Simulation summary

Calculations on monoclinic CdCu$_{2}$SiS$_{4}$ in Pc (lattice parameters set to Cu$_{2}$ZnSiS$_{4}$ values) with r²SCAN yield a calculated direct band gap of 1.957 eV. In experiments on unstrained CdCu2SiS4 (orthorhombic, Pmn21), the band gap is 2.45 eV. With LDA, we obtain for CsLiCd3O4 in Cm a harmonic mean of the directional hole effective masses of 0.872 m_0. Calculations on tetragonal AgPdLu$_{2}$ in P4/mmm (+1.5% strain along the [110] axis, no transverse cell relaxation) with r²SCAN yield a mean nearest-neighbour (NN) spacing of 2.991 angstrom, a shortest Pd nearest-neighbour distance of 2.969 angstrom and a d$_{max}$ from Pd to its first coordination shell of 3.000 angstrom. With HSE, we obtain for Ti2GaN in R-3m (remark: without LO-TO splitting) a highest phonon wavenumber at q = 0 (without LO–TO splitting) of 616 cm-1. With PET-OMAD-S (machine-learned potential), we obtain for HfTaN2 in P-3m1 a bulk modulus B$_{0}$ of 281 GPa. Calculations on hexagonal Ta3ZnB8 in P6/mmm with GGA-PBEsol yield a lowest zone-center optical phonon frequency (negative if imaginary) of -79.76 cm-1. Calculations on hexagonal CuZr$_{6}$P$_{2}$ in P-62m with MS2 yield a calculated band-gap energy of 0.00 eV. Calculations on trigonal Pt$_{2}$TaSSe$_{5}$ in P3m1 (biaxially strained by -0.8% in the (0001) plane) with LDA yield a DOS near E$_{F}$ (about ±0.2 eV) of 0.266 states/eV per atom. Calculations on hexagonal In$_{2}$RhMg$_{6}$ in P-62m with MS1 yield a DOS near E$_{F}$ (about ±0.2 eV) of 0.326 states/eV per atom. Calculations on M-yttrium tantalate in C2/c (at 3 GPa) with HSE yield a calculated direct band gap of 5.901 eV. In the lab, YTaO4 (C2/c) at ambient pressure shows a band gap of 5.0 eV (transmittance). Calculations on tetragonal NiMo$_{2}$Ti$_{3}$ in P4/mmm (lattice parameters set to Ti$_{3}$Mo$_{2}$Al values) with r²SCAN yield a mean nearest-neighbour (NN) spacing of 2.740 angstrom and an avg. NN distance at the Ni site (14 neighbors) of 2.915 angstrom. With PET-MAD-S 1.6 (machine-learned potential), we obtain for NbTiSi2 in Pmn21 a bulk modulus B$_{0}$ of 162 GPa.